DFT results

Q: What does rev-vdW-DF2 give for Bi<sub>2</sub>Se<sub>2</sub>Te (R3m)?
A: The lowest optical phonon at the zone centre (negative if imaginary) is 39.21 cm⁻¹, the mean lattice thermal conductivity at 300 K is 1.652 W/(m K), the lattice thermal conductivity across the c axis at 300 K is 2.073 W/(m K), the lattice thermal conductivity along the c axis at 300 K is 0.810 W/(m K) and the mean lattice thermal conductivity at 300 K with a single isotope of each element is 1.658 W/(m K).
In experiments on Bi2Se2Te (R-3m), the thermal conductivity is 1.45 W/(m K) (n-type), the thermal conductivity is 1.45 W/(m K) (total, n-type) and the thermal conductivity is 1.45 W/(m K) (n-type, conductivity 8.3e4 S/m).

Q: What does HISS give for the Fe-Co-Ir compound Fe<sub>2</sub>CoIr<sub>6</sub> (P-31m)?
A: The computed band gap is 0.00 eV.

Task: estimate the r2SCAN result for Mg<sub>2</sub>ZnN<sub>2</sub> (magnesium zinc nitride) (I4/mmm) ((100) plane strained biaxially by -2.4%).
Answer: lattice constant c 11.87 Å, density 4.154 g/cm³, mean distance to the nearest neighbour 1.919 Å, shortest distance from N to its first shell of neighbours 1.805 Å, longest distance from N to its first shell of neighbours 1.805 Å and strain normal to the (100) plane 0.660 %

Task: estimate the PBEsol result for ordered InP<sub>0.6</sub>As<sub>0.4</sub> (R3m) (remark: without LO-TO splitting).
Answer: highest zone-center phonon frequency 321 cm-1

Q: What does SevenNet-0 (machine-learned potential) give for the Nb-Pd-Al compound NbPdAl (P6<sub>3</sub>/mmc)?
A: The volume is 16.1 Å³/atom.

Task: estimate the r2SCAN result for InGa<sub>3</sub>NP<sub>2</sub>As (Pmm2) ((001) plane strained biaxially by +1.5%).
Answer: longest distance from Ga to its first shell of neighbours 2.424 Å and strain normal to the (001) plane -1.523 %

Task: estimate the PBEsol result for KMgCuS<sub>2</sub> (potassium magnesium copper sulfide) (P2/c).
Answer: elastic Debye temperature 237.0 K

Task: estimate the HSE06 result for BiSeO (I4/mmm) (at 6 GPa).
Answer: change in volume -6.428 %

Task: estimate the LDA result for the Ag-Mg-Zn compound AgMg<sub>4</sub>Zn (Cmmm).
Answer: volume 18.9 Å³/atom

Q: What does r2SCAN give for PbTiSe<sub>3</sub> (lead titanium selenide) (P-1)?
A: The formation energy is -0.94 eV/atom.

Task: estimate the MS2 result for HfScCu (I4mm) (remark: doubtful: it includes the strain energy of another functional's geometry).
Answer: formation energy -0.09 eV/atom

Q: What does rVV10 give for massicot (PbO)?
A: The volume is 20.0 Å³/atom.
Measurements on it find a volume of 19.30 Å³/atom (diffraction).

Task: estimate the LDA result for Cu<sub>2</sub>MgSiSe<sub>2</sub>Te<sub>2</sub> (C2).
Answer: mean electron effective mass 0.10 m_e

Task: estimate the PET-MAD-S 1.6 (machine-learned potential) result for ScInCdAl (Pmmm) (remark: without LO-TO splitting).
Answer: highest zone-center phonon frequency 258 cm-1

Q: What does SevenNet-l3i5+D3(BJ) (machine-learned potential) give for SrSnSO<sub>6</sub> (P312)?
A: The volume is 13.0 Å³/atom.

Task: estimate the OFR2 result for Mg<sub>2</sub>CdZnSe<sub>4</sub> (magnesium cadmium zinc selenide) (P-4m2).
Answer: mean electron effective mass 0.16 m_e

Task: estimate the rSCAN result for CuHg2InSe4 (I-42m).
Answer: volume 27.1 Å³/atom

Q: What does PBEsol give for greenockite (CdS) (uniaxial strain ∥ [1-100]: +1.5%)?
A: The computed smallest direct gap is 1.016 eV.
Measurements on unstrained CdS (wurtzite, P63mc) find a band gap of 2.5 eV (bulk).

Task: estimate the HISS result for RuNiCu2Al4 (Pmmm).
Answer: computed band gap 0.00 eV

Task: estimate the HISS+SOC result for BaIn<sub>2</sub>TeSe<sub>3</sub> (C2) (-3% equibiaxial strain in (100), other strain components zero).
Answer: computed band gap 2.51 eV

Q: What does GAM give for beta-Zn2P2O7 (C2/m)?
A: The volume is 11.3 Å³/atom.
Experimentally, Zn2P2O7 (C2/c) has a volume of 10.96 Å³/atom (diffraction).

Task: estimate the r2SCAN+D3(BJ)-ATM result for BaZnO<sub>2</sub> (barium zinc oxide) (Cmcm) ((010) plane strained biaxially by +2%).
Answer: static dielectric constant 18.2

Q: What does PET-OMAD-S (machine-learned potential) give for InAl<sub>2</sub>N<sub>3</sub> (indium aluminum nitride) (P3m1)?
A: The mean lattice thermal conductivity at 300 K is 74.60 W/(m K), the lattice thermal conductivity across the c axis at 300 K is 93.01 W/(m K), the lattice thermal conductivity along the c axis at 300 K is 37.76 W/(m K) and the mean lattice thermal conductivity at 300 K with a single isotope of each element is 75.02 W/(m K).

Task: estimate the HSE06 result for Mg3Cu4Al (P4/mmm) (on the lattice of Mg3Rh4Al).
Answer: density of states within about 0.2 eV of the Fermi level 0.216 states/eV per atom